Simulation summary

| Compound | Symmetry | System | experiment | Functional | Remark | Calculated energy gap [eV] |
|---|---|---|---|---|---|---|
| GeBi4Te7 | P-3m1 | +3% biaxial strain in the (0001) plane | unstrained GeBi4Te7 (P-3m1): band gap = 0.21 eV (electrical resistivity) | r²SCAN | - | 0.4 |
| S3SbTl3 | R3m, No. 160 | - | band gap = 1.48 eV (direct) | HSE | - | 1.6 |
| Ge3Sn | P3m1, No. 156 | +2.4% uniaxial strain along [0001], other dimensions held | - | DFT-LDA | - | 0.0 |
| BeMgTe4 | P21/c, No. 14 | - | - | HSE06@PBE | - | 1.0 |
| Sc8Se3Te | P3m1, No. 156 | - | - | DFT-LDA | - | 0.0 |
| AsBaBiMn | I-4m2, No. 119 | on the lattice of BaMnSbBi | - | PBE+U | doubtful: the gap is so narrow that the bands may be crossed or inverted | 0.1 |
| 2H-SSeW | - | - | SSeW (P3m1): optical gap = 1.89 eV (film, 1 layer, 4 K, reflectance contrast and photoluminescence) | GW (G0W0 from PBE) | - | 1.2 |
| CdS2Zn | R3m, No. 160 | - | - | HSE06@PBE | - | 2.2 |
| InGaP2 | P3m1 | +4.5% biaxial strain in the (0001) plane | unstrained InGaP2 (alloy, F-43m): band gap = 1.9 eV (295 K) | HSE06@PBE | - | 0.8 |
| Hg3S2Se | P3m1, No. 156 | - | - | PBE0 | - | 0.6 |
| SSb2Te2 | - | freestanding sheet, +1.5% biaxial strain in its plane | - | LAK | doubtful: the k-points may have missed a band edge, or a crossing of bands | 0.9 |
| Nb4CN3 | P3m1 | P3m1 order with 12% unlike pairs | - | DFT-LDA | - | 0.0 |
| rocksalt MgO | - | +3% biaxial strain in the (001) plane, other dimensions held | unstrained MgO (NaCl type, Fm-3m): band gap = 8.0 eV | HSE06@PBE | - | 5.9 |
| hexagonal close-packed La | - | - | La (Fm-3m): band gap = 0 eV (a metal, no gap) | revPBE+D3(BJ) | - | 0.0 |
| GeO4Si | Cmmm, No. 65 | at 8 GPa | - | GW (G0W0 from PBE) | - | 5.6 |
| PtSiZr | F-43m, No. 216 | - | - | HSE | - | 1.8 |
| LiNaNb2O6 | R3, No. 146 | - | - | GLLB-SC | - | 5.6 |
| As4CZr4 | I4/mmm, No. 139 | +4.5% biaxial strain in the (001) plane | - | mBJ | - | 0.0 |
| GeMg2O4 | P-3m1, No. 164 | +1% biaxial strain in the (0001) plane, other dimensions held | GeMg2O4 (spinel, Fd-3m): optical gap = 5.1 eV (film, spectroscopic ellipsometry) | HSE06@PBE | - | 5.0 |
| ZrWO5 | C2 | Amm2 order | - | PBE0 | - | 2.0 |
| Ag3BrCl2 | I4/mmm, No. 139 | - | - | PBE0@PBE | - | 2.6 |
| Sb | Pm-3m, No. 221 | at 4 GPa | Sb (amorphous) at ambient pressure: band gap = 0.1 eV | GGA-PBE | - | 0.0 |
| cubic BaSnO3 | Pm-3m | - | band gap = 3.1 eV (perovskite) | GW (G0W0 from PBE) | - | 2.2 |
| CuIn4 | I4/mmm, No. 139 | +2% uniaxial strain along [001] | - | AM05 | - | 0.0 |